At the DFT (PBEsol) level, Nb3MoN4 [P-6m2] shows a bulk modulus K of 349 GPa.
According to DFT (PBEsol), CuRu3 [P-6m2] has a bulk modulus K of 278 GPa.
According to PET-OMAD-S (machine-learned potential), hexagonal close-packed Lu has a bulk modulus K of 48 GPa. In the lab, it shows a bulk modulus of 48 GPa (293 K, adiabatic).
At the PET-OMAD-S (machine-learned potential) level, BaCd3F8 [Pm-3m] shows a bulk modulus K of 92 GPa.
At the DFT (PBEsol) level, K2S [Fm-3m] (at 4 GPa) shows a bulk modulus K of 37 GPa.
According to PET-OMat-S (machine-learned potential), WMoCuAl5 [P4/mmm] has a bulk modulus K of 144 GPa.
At the DFT (PBEsol) level, HfTa2C3 [I4/mmm] shows a bulk modulus K of 312 GPa.
According to DFT (PBEsol), D022 TaAl3 [I4/mmm] has a bulk modulus K of 139 GPa.
According to DFT (LDA), TiSiC2 [P-4m2] has a bulk modulus K of 201 GPa.
At the PET-OMAD-S (machine-learned potential) level, In2GaP2As [I-4m2] shows a bulk modulus K of 65 GPa.
At the DFT (PBEsol) level, rock salt SnTe shows a bulk modulus K of 48 GPa. Experimentally, it has a bulk modulus of 42 GPa (NaCl type, mean cation polyhedral modulus, equals crystal's by symmetry).
At the DFT (PBEsol) level, CsCl-type CsBr [Pm-3m] (at 8 GPa) shows a bulk modulus K of 52 GPa. Experiment gives CsBr (Pm-3m) at ambient pressure a bulk modulus of 15.9 GPa (single crystal, 293 K, from single-crystal elastic constants).
According to DFT (PBEsol), wurtzite BP [P63mc] (ε_[0001] = +3%, uniaxial) has a bulk modulus K of 152 GPa. Measurements on unstrained BP (zinc blende, F-43m) find a bulk modulus of 174 GPa (powder, 300 K, XRD in diamond anvil cell).
According to DFT (PBEsol), Heusler ScCu2Al has a bulk modulus K of 118 GPa.
According to DFT (PBEsol), CdHgSeTe [R3m] has a bulk modulus K of 46 GPa.
According to DFT (PBEsol), rock salt LaP has a bulk modulus K of 78 GPa. In the lab, it shows a bulk modulus of 67 GPa.